r2SCAN predicts that ζ-C3V4 has a crystal density of 5.854 g/cc, an average nearest-neighbor distance of 2.028 angstrom, an a of 2.908 angstrom, a c of 27.85 angstrom and a minimum distance from V to any other atom of 1.990 angstrom. In the lab, it shows a = 2.917, c = 27.83 Å (ζ, single crystal, hexagonal cell, carbon-deficient).
LDA predicts that As2BaCdSr (space group Cmc21) has an enthalpy of formation of -1.1 eV atom⁻¹.
r2SCAN gives cubic Hf3N4 (space group I-43d) (-3% uniaxial strain along [110]) a lowest zone-center optical phonon frequency (negative if imaginary) of 91.94 cm⁻¹.
PBEsol+DMFT predicts that Heusler Fe2GaTi has a maximum long-time d-shell magnetic moment in the paramagnetic phase of 0.441 μB, a largest unscreened (instantaneous) d-shell local moment of 1.752 μB and a mass enhancement m*/m of 1.560.
PET-MAD-S 1.6 (machine-learned potential) predicts that Sn2TaV (space group Imm2) has a G_VRH of 67.93 GPa, an E_Hill of 168.8 GPa, a maximum zone-centre vibrational frequency of the computational cell of 303.8 cm⁻¹, an alloy formation enthalpy from the P6/mmm parent compounds VSn and TaSn of 24.11 meV per atom, a VRH Poisson's ratio of 0.242 and a vL (polycrystal) of 4.692 km/s.
LDA gives Zr2Pd3Ag (space group P4mm) an enthalpy of formation of -0.7 eV atom⁻¹.
PET-OMat-S (machine-learned potential) gives Ir2TaV (space group I-4m2) (on the lattice of TaCoIr2) (remark: without LO-TO splitting) a highest optical phonon frequency at Γ of 264 cm⁻¹.
SCAN+rVV10 predicts that CaWF6 (space group P312) has a density of states N(E) averaged over approximately EF ± 0.2 eV of 1.727 states/eV per atom.
HSE06 gives AsGaIn3P3 (space group Amm2) (+3% biaxial strain in the (001) plane) an a of 4.259 angstrom, a unit cell dimension b of 8.503 angstrom, a c of 11.35 angstrom, a crystal density of 4.704 g/cc, an average nearest-neighbor distance of 2.499 angstrom and a shortest center-to-vertex distance in the Ga coordination polyhedron of 2.423 angstrom.
SevenNet-0 (machine-learned potential) predicts that CoIrPt8 (space group P4/m) has a G_VRH of 47.06 GPa, an E_Hill of 132.2 GPa, a maximum zone-centre vibrational frequency of the computational cell of 144.4 cm⁻¹, an alloy formation enthalpy from the I4/m parent compounds CoPt4 and IrPt4 of 8.231 meV per atom, a VRH Poisson's ratio of 0.404 and a vL (polycrystal) of 3.852 km/s.
r2SCAN predicts that alpha-cristobalite germanium(IV) oxide (space group P41212) (+3% biaxial strain in the (110) plane, other dimensions held) has a lowest zone-center optical phonon frequency (negative if imaginary) of 65.36 cm⁻¹, an average ε∞ of 2.687 and a static refractive index n(0) averaged over directions of 1.639. In experiments on unstrained GeO2 (P42/mnm), the electronic permittivity is 4.4 (along c). In experiments on unstrained GeO2 (phase not stated), the refractive index is 2.016 (at 589 nm, 6-coordinate polymorph).
GW (G0W0 from r2SCAN) predicts that Cd5S4Te (space group R3m) has a calculated min. direct gap of 0.699 eV. Measurements on CdS0.8Te0.2 (alloy, wurtzite, P63mc) find an optical gap of 2.0 eV (film, direct allowed transition, optical transmission).